Calculated properties

formula	space group	case	functional	remark	result	observed
ZrCl$_{4}$	P2/c, #13	biaxially strained by -1.2% in the (010) plane	PBE+D3(BJ)	-	calculated E$_{g}$^dir 3.599 eV	-
Al$_{2}$S$_{3}$	Cc, #9	with the lattice vectors of Ga$_{2}$S$_{3}$	DFT (PBE)	-	calculated E$_{g}$^dir 2.765 eV	unstrained Al2S3 (P61): band gap = 4.1 eV
NaLiTa$_{2}$O$_{4}$	P$\bar{3}$m1, #164	biaxially strained by +1.6% in the (0001) plane	DFT (PBE)	-	strain along the (0001) plane normal -0.583 %	-
WS$_{2}$	Pnma, #62	-	DFT (LDA)	-	average volume per atom 17.6 Å^3/atom	WS2 (R3m): volume = 17.74 Å³/atom (diffraction)
Ca2TiSnO6	P4mm	-	DFT (PBEsol)	doubtful	calculated E$_{gap}$ 2.05 eV	-
Mg2Cd3ZnTe6	C222	-	rSCAN	-	calculated E$_{gap}$ 1.76 eV	-
Tl2CsScF6	I4/m, no. 87	-	DFT (PBEsol)	doubtful	hole effective mass m$_{h}$* harmonically averaged over directions 1.421 m_e	-
Pt$_{3}$IrSi$_{4}$	Pm, #6	biaxially strained by +1.5% in the (001) plane	MACE-MPA-0 (machine-learned potential)	-	average volume per atom 15.3 Å^3/atom	-
LaCuOSe	P4/nmm, #129	+2% (001) biaxial strain, out-of-plane dimension fixed	DFT (PBE)	-	ε(0) 28.6	-
SnGe$_{2}$Te$_{3}$	P1, #1	ordered, space group P1, 50% unlike pairs	DFT (PBE)	-	average volume per atom 29.9 Å^3/atom	-
In$_{2}$NAs	P3m1, #156	with the lattice vectors of In$_{2}$NP	DFT (PBEsol)	-	mean nearest-neighbour distance 2.255 Å; average distance from the As site to its 4 nearest neighbors 2.522 Å	-
LiAlNb$_{2}$O$_{6}$	Pmm2, #25	-	AM05	-	calculated E$_{gap}$ 0.00 eV	-
rhombohedral CsGeCl$_{3}$	-	uniaxially strained by +1.5% along [1$\bar{1}$00], zero transverse strain	DFT (PBE)	-	strain energy 0.177 meV per atom; stress along the uniaxial loading direction (positive for tension) 0.226 GPa	-
BiSbIBr$_{5}$	-	2D slab, strained +0.75% along both in-plane axes	DFT (LDA)	doubtful	valence band maximum below the vacuum level 7.07 eV	-
CuGaTe$_{2}$	R3m, #160	-	RPBE	-	DOS near E$_{F}$ (about ±0.2 eV) 0.174 states/eV per atom; mean magnitude of the group velocity on the Fermi surface 4.135 10⁵ m/s	-
Ba2TiSnO6	P4/mmm	-	HSEsol	-	calculated E$_{g}$^dir 3.457 eV	-
Zn$_{6}$SeTe$_{5}$	P3m1, #156	uniaxial [1$\bar{1}$00] strain of -1%	vdW-DF-cx	-	hole effective mass m$_{h}$* harmonically averaged over directions 0.248 m_e; strain energy 0.567 meV per atom; stress along the uniaxial loading direction (positive for tension) -0.611 GPa	-
AlB$_{7}$N$_{8}$	P$\bar{6}$m2, #187	at 6 GPa	PET-OMat-S+D3(BJ) (machine-learned potential)	-	average volume per atom 8.8 Å^3/atom	-
3C-SiC	-	-	GFN1-xTB (tight binding)	-	relative energy E$_{rel}$ (reference: P3m1 structure) -12.23 meV per atom	-
Ni3Si	Pm-3m	+1% biaxial strain in the (001) plane	PET-OMat-S (machine-learned potential)	without LO-TO splitting	highest-frequency Γ mode without LO–TO splitting 317 cm⁻¹	-
NiAs	Cmc2$_{1}$, #36	-	DFT (PBEsol)	-	DOS near E$_{F}$ (about ±0.4 eV) 0.590 states/eV per atom	-
In$_{2}$PAs	P$\bar{4}$m2, #115	-	RPBE	without LO-TO splitting	highest-frequency Γ mode without LO–TO splitting 268 cm⁻¹	-
scheelite-type ThGeO$_{4}$	-	biaxially strained by +0.75% in the (001) plane	DFT (r2SCAN)	doubtful	hole effective mass m$_{h}$* harmonically averaged over directions 1.700 m_e	-
TaWC2	Pmm2	-	revTPSS	-	average volume per atom 10.8 Å^3/atom	-